First-principles data

compound; space group; observed; theory; V/N [Å³ per atom]
Cl2H2O; #8; -; rev-vdW-DF2; 15.8
C2NiY; #38; -; r²SCAN; 12.1
Cs4Ag3F12; Im-3; -; PBE; 21.2
beta-lithium orthotantalate; #15; volume = 9.43 Å³/atom (293 K, diffraction); HSE06; 9.3
Be2HfIr2; #139; -; r²SCAN; 13.5
C9Mo5Ti2V2; #187; -; r²SCAN; 9.9
Y2Co2In; Cmmm; -; r²SCAN; 21.1
C5H2NCl5; #1; -; r2SCAN+rVV10; 17.6
normal spinel magnesium aluminum oxide; -; volume = 9.45 Å³/atom (diffraction); r2SCAN+rVV10; 9.4
LiSrBi; Pnma; -; r2SCAN+rVV10; 28.6
Na3Bi3V2O10; Amm2; -; r2SCAN+U; 16.5
CdI2-type vanadium dichloride; -; -; r2SCAN+rVV10; 21.1
cubic F6MgNb; -; -; r²SCAN; 15.5
Ag4KO10Y5; #166; -; r²SCAN; 16.4
diiron nitride; #60; Fe2N (P-31m): volume = 9.75 Å³/atom (diffraction); r²SCAN; 10.1
Br4I2LiNb; #1; -; HSEsol; 31.8
Mn4AsCl5; P-1; -; r2SCAN+U+rVV10; 22.2
AsLaO3; #62; -; PBE; 15.1
Ba3CoO4; #15; -; r2SCAN+U; 18.6
NiSeO4·H2O; C2/c; -; r2SCAN+U; 10.4
IrLiZn2; #225; -; r²SCAN; 13.3
LaGa2Sn2; P4/nmm; -; PBE; 26.3
Hf2N2Se; #164; -; HSE06; 14.9
AgCuF4; #14; -; r2SCAN+rVV10; 11.8
PbFeO4; P2/c; -; r2SCAN+U; 11.6
LuCuZnAs2; P3m1; -; r²SCAN; 18.8
LaNi2B2C; I4/mmm; -; r²SCAN; 11.6
C6Sr; #166; -; r²SCAN; 11.4
As3Mn4Ni4Sn; #215; -; r²SCAN; 15.2
ordered Sc0.5Ga0.5N; #156; -; r²SCAN; 11.7
Zr2NS; P-3m1; -; r2SCAN+rVV10; 14.8
As2Ni4Zr; #136; -; r²SCAN; 13.2